DFT results

## BaSnSeO6 (P312)
SevenNet-0+D3(BJ) (machine-learned potential) results
remark: without LO-TO splitting
top optical phonon: 640 cm-1

## SnGe7Si4 (P3m1)
GFN1-xTB (tight binding) results
elastic constant C44: 23.45 GPa
Poisson's ratio (Hill average): 0.326
Vickers hardness (empirical estimate): 4.178 GPa
longitudinal speed of sound in a polycrystal: 5.030 km/s
transverse speed of sound in a polycrystal: 2.554 km/s
elastic Debye temperature: 294.9 K

## YAl2 (P6/mmm), +2% biaxial strain in the (0001) plane, other dimensions held
GGA-PBEsol results
remark: without LO-TO splitting
top optical phonon: 333 cm-1

## LiAlSe2 (P-3m1)
PET-MAD-S 1.6 (machine-learned potential) results
bulk modulus: 55 GPa

## Ba2ZrSnO6 (Fm-3m), pressurized to 2 GPa
r2SCAN meta-GGA results
volume: 14.3 Å³/atom

## CaAu2 (Imma)
SG4 results
volume: 21.7 Å³/atom
measured: volume 21.88 Å³/atom (diffraction)

## BaHgBiH (P4/nmm)
DFT-LDA results
volume: 23.5 Å³/atom

## Cd3SnSe4 (I-42m), -2% strain applied along the [100] axis
GGA-PBEsol results
volume: 30.2 Å³/atom

## GaB2P2Sb (P3m1)
SevenNet-l3i5 (machine-learned potential) results
remark: without LO-TO splitting
top optical phonon: 646 cm-1

## CdCoNiPb (F-43m)
r²SCAN-L results
volume: 16.6 Å³/atom

## FeSi-type ruthenium monosilicide (P213), -3% strain applied along the [001] axis
PBEsol+DMFT results
largest lasting moment of a d shell in the paramagnet: 0.068 μB
largest instantaneous moment of a d shell: 1.416 μB

## CoNi2Ga3 (P4/mmm)
HSE06 hybrid DFT results
volume: 11.8 Å³/atom

## Y2CoZnC (P4/mmm)
r2SCAN meta-GGA results
density: 5.836 g/cm³
mean distance to the nearest neighbour: 2.331 Å
lattice constant a: 4.982 Å
lattice constant c: 3.601 Å
mean distance from the Zn site to its 8 nearest neighbours: 3.074 Å

## PbGe5P6 (Cm)
rMS-RPBEl results
density of states within about 0.4 eV of the Fermi level: 0.078 states/eV per atom

## ScAg3As2O8 (C2/m)
TASK results
mean electron mass: 0.43 m_e

## BaCu2O2 (I41/amd)
DSH+SOC results
computed band gap: 3.40 eV